Simulation summary

NaYS2 (R-3m) | PET-MAD-S 1.6 (machine-learned potential) | VRH shear modulus G: 34.10 GPa | E<sub>VRH</sub>: 83.11 GPa | elastic constant C<sub>11</sub>: 113.3 GPa | elastic constant C<sub>12</sub>: 27.24 GPa | elastic constant C<sub>13</sub>: 24.11 GPa | elastic constant C<sub>33</sub>: 74.59 GPa
Si<sub>3</sub>Ge<sub>2</sub>Sn (#44), +2.4% biaxial strain parallel to (001), zero out-of-plane strain | GFN1-xTB (tight binding) | ΔE vs. the undeformed cell: 13.37 meV atom⁻¹ | half-trace of the in-plane stress tensor (compression negative): 3.430 GPa
CrVO4-type PVO<sub>4</sub> (#63), -2.25% biaxial strain parallel to (001), zero out-of-plane strain | PBEsol | theoretical band-gap energy: 0.00 eV
ordered AlP<sub>0.5</sub>As<sub>0.5</sub> (#160), (0001) biaxial strain, ε = +1% | r2SCAN+D3(BJ) | ΔE vs. the undeformed cell: 2.442 meV atom⁻¹ | half-trace of the in-plane stress tensor (compression negative): 1.850 GPa
Ti<sub>4</sub>AlN<sub>3</sub> MAX phase, [0001] axis strained uniaxially by +1.5% | PBEsol | mean lateral strain ε<sub>lat</sub>: -0.284 %
Zr3Si3N8 (P-6), on the lattice of Ge3Si3N8 | PBEsol | mean NN distance: 1.778 Å | mean distance between the zirconium site and the 4 closest atoms: 2.026 Å
SnSi5Ge6 (P3m1), -1.5% biaxial strain in the (0001) plane | PBEsol | ΔE vs. the undeformed cell: 5.473 meV atom⁻¹ | half-trace of the in-plane stress tensor (compression negative): -2.592 GPa
c-sodium tetrathioantimonate | r²SCAN | orientationally averaged effective hole mass (harmonic average): 0.997 m_e
TaNb<sub>3</sub>VN<sub>5</sub> (#160) | PET-MAD-S 1.6 (machine-learned potential) | formation energy: -1.11 eV atom⁻¹
L10 NiFe | PBEsol | cell volume per atom: 10.9 A^3/atom [lab value: volume 11.49 Å³/atom (diffraction)]
Al2B4N3As3 (Amm2) | r2SCAN+rVV10 | formation energy: -0.15 eV atom⁻¹
Sr2HfTiO6 (I4/m) | r²SCAN (remark: doubtful) | electron band mass: 0.84 m_e
NbWTe4 (P-6m2) | vdW-DF-cx (remark: doubtful: it includes the strain energy of another functional's geometry) | formation energy: -0.23 eV atom⁻¹
BaPd<sub>2</sub>PSb (#99) | rVV10 | cell volume per atom: 24.1 A^3/atom
PbS<sub>2</sub>O<sub>5</sub> (#14), in the PbSe<sub>2</sub>O<sub>5</sub> lattice | mBJ (remark: doubtful) | electron band mass: 3.57 m_e
lanthanum silver oxysulfide (LaAgOS) (#156), +1.6% biaxial strain parallel to (0001), zero out-of-plane strain | PBE | lowest Γ-point phonon frequency excluding acoustic modes (imaginary reported as negative): 23.15 cm⁻¹